First-principles data

Formula  Symmetry  System  observed  Theory  Remark  Result
C<sub>14</sub>H<sub>4</sub>Se<sub>12</sub>  P2<sub>1</sub>  -  -  PET-OMat-S+D3(BJ) (machine-learned potential)  -  shear modulus (Hill average) 9.20 GPa; Young's modulus (Hill average) 22.61 GPa; Poisson's ratio (Hill average) 0.229
TlBiSTe  R3m  with the lattice vectors of KBiSTe  -  SevenNet-0 (machine-learned potential)  -  shear modulus (Hill average) 10.11 GPa; Young's modulus (Hill average) 26.57 GPa; elastic constant C11 44.61 GPa; elastic constant C12 18.61 GPa; elastic constant C13 17.46 GPa; elastic constant C33 26.34 GPa
lead manganese fluoride PbMn<sub>2</sub>F<sub>6</sub>  P-31m  -  -  PET-OMat-S (machine-learned potential)  -  shear modulus (Hill average) 21.68 GPa; Young's modulus (Hill average) 57.96 GPa; elastic constant C11 94.72 GPa; elastic constant C12 51.94 GPa; elastic constant C13 48.05 GPa; elastic constant C33 62.70 GPa
Pt<sub>5</sub>NiAu<sub>4</sub> intermetallic  P4/mmm  -  -  PET-OMat-S (machine-learned potential)  -  shear modulus (Hill average) 33.85 GPa; Young's modulus (Hill average) 95.72 GPa; elastic constant C11 262.0 GPa; elastic constant C12 138.7 GPa; elastic constant C13 164.3 GPa; elastic constant C33 213.2 GPa
calcium molybdenum manganese phosphide CaMoMnP<sub>2</sub>  I-4m2  -  -  PET-OMat-S (machine-learned potential)  -  shear modulus (Hill average) 36.21 GPa; Young's modulus (Hill average) 87.71 GPa; elastic constant C11 127.8 GPa; elastic constant C12 77.90 GPa; elastic constant C13 38.65 GPa; elastic constant C33 34.70 GPa
Ba<sub>3</sub>SrGe<sub>2</sub>O<sub>8</sub>  Amm2  -  -  rigid-ion Morse (force field)  -  shear modulus (Hill average) 47.96 GPa; Young's modulus (Hill average) 125.5 GPa; Poisson's ratio (Hill average) 0.309; longitudinal speed of sound in a polycrystal 5.196 km/s; transverse speed of sound in a polycrystal 2.734 km/s; elastic Debye temperature 375.1 K
Hg<sub>2</sub>Zn<sub>3</sub>SSe<sub>4</sub>  R3m  -  -  Stillinger-Weber (force field)  -  shear modulus (Hill average) 25.70 GPa; Young's modulus (Hill average) 68.04 GPa; elastic constant C11 106.6 GPa; elastic constant C12 48.91 GPa; elastic constant C13 42.68 GPa; elastic constant C33 98.58 GPa
cadmium zirconium fluoride CdZrF<sub>6</sub>  R-3  -  -  r2SCAN meta-GGA  doubtful: the cell is unstable against strain in DFT  shear modulus (Hill average) 10.86 GPa; Young's modulus (Hill average) 19.49 GPa; elastic constant C11 18.89 GPa; elastic constant C12 -12.91 GPa; elastic constant C13 8.33 GPa; elastic constant C33 36.25 GPa
NaAlGeSe<sub>4</sub>  I-4  with the lattice vectors of AgAlGeSe<sub>4</sub>  -  DFT (PBEsol)  -  shear modulus (Hill average) 9.27 GPa; Young's modulus (Hill average) 25.66 GPa; elastic constant C11 45.30 GPa; elastic constant C12 26.66 GPa; elastic constant C13 35.78 GPa
SnGeSe<sub>4</sub>  P-42c  -  -  MACE-MPA-0 (machine-learned potential)  -  shear modulus (Hill average) 8.62 GPa; Young's modulus (Hill average) 22.37 GPa; elastic constant C11 30.77 GPa; elastic constant C12 7.09 GPa; elastic constant C13 16.47 GPa; elastic constant C33 24.35 GPa
lithium iodide LiI  P6<sub>3</sub>/mmc  -  LiI (Fm-3m): Poisson's ratio = 0.264 (single crystal, 300 K), transverse speed of sound = 1.608 km/s (isotropic speed); LiI (NaCl structure, Fm-3m): shear modulus = 10.89 GPa (polycrystal, 298 K, Voigt-Reuss-Hill average of single-crystal constants, from single-crystal elastic constants), Young's modulus = 27.45 GPa (polycrystal, 298 K, Voigt-Reuss-Hill average of single-crystal constants, from single-crystal elastic constants), longitudinal speed of sound = 2.844 km/s (polycrystal, derived from elastic constants and density, VRH average)  vdW-DF-C09  -  shear modulus (Hill average) 15.43 GPa; Young's modulus (Hill average) 38.33 GPa; Poisson's ratio (Hill average) 0.242; longitudinal speed of sound in a polycrystal 3.242 km/s; transverse speed of sound in a polycrystal 1.892 km/s
magnesium aluminum tin oxide MgAl<sub>2</sub>SnO<sub>6</sub>  R3  -  -  rigid-ion Morse (force field)  -  shear modulus (Hill average) 95.04 GPa; Young's modulus (Hill average) 245.7 GPa; elastic constant C11 374.8 GPa; elastic constant C12 153.9 GPa; elastic constant C13 106.9 GPa; elastic constant C33 311.3 GPa
Sr<sub>2</sub>NiAg intermetallic  P6<sub>3</sub>/mmc  -  -  MACE-MPA-0 (machine-learned potential)  -  shear modulus (Hill average) 10.23 GPa; Young's modulus (Hill average) 26.61 GPa; elastic constant C11 44.97 GPa; elastic constant C12 22.68 GPa; elastic constant C13 8.71 GPa; elastic constant C33 35.25 GPa
TaNiAgAl intermetallic  F-43m  -  -  SevenNet-0 (machine-learned potential)  -  shear modulus (Hill average) 30.14 GPa; Young's modulus (Hill average) 85.20 GPa; elastic constant C11 179.1 GPa; elastic constant C12 156.9 GPa; elastic constant C44 57.16 GPa; Poisson's ratio (Hill average) 0.414
Cd<sub>7</sub>Al intermetallic  Fm-3m  -  -  HSE06 hybrid DFT  -  shear modulus (Hill average) 21.15 GPa; Young's modulus (Hill average) 55.91 GPa; elastic constant C11 96.52 GPa; elastic constant C12 30.08 GPa; elastic constant C44 15.51 GPa; Poisson's ratio (Hill average) 0.322
CoNiPt<sub>2</sub> intermetallic  P-6m2  -  -  SevenNet-l3i5 (machine-learned potential)  -  shear modulus (Hill average) 66.49 GPa; Young's modulus (Hill average) 180.6 GPa; elastic constant C11 319.5 GPa; elastic constant C12 208.8 GPa; elastic constant C13 134.4 GPa; elastic constant C33 319.7 GPa